First-principles data

With LDA, we obtain for PbCd2F6 (I4/mmm) a directionally averaged hole effective mass (harmonic mean) of 3.785 m0.
Calculations on HfZrTi2O8 (P2) (uniaxial [010] strain of +0.5%) with r²SCAN yield an electron effective mass of 2.30 m0.
With GW (G0W0 from PBE), we obtain for wurtzite beryllium selenide a calculated minimum direct band gap of 5.291 eV. Measurements on BeSe (zincblende, F-43m) find a smallest direct gap of 5.5 eV (direct gap at zone centre).
Calculations on rock-salt lead telluride with GGA-PBE yield a G_H of 23.99 GPa, a polycrystalline Young's modulus (Hill) of 59.59 GPa, a C11 of 104.3 GPa, a C12 of 5.55 GPa and a C44 of 14.11 GPa. In experiments on it, the shear modulus is 22.6 GPa, the Young's modulus is 56 GPa (cubic, 293 K, polycrystal average from single-crystal data), the C11 is 105.3 GPa (single crystal, 300 K), the C12 is 7.7 GPa (300 K) and the C44 is 13.43 GPa (rock salt, 300 K).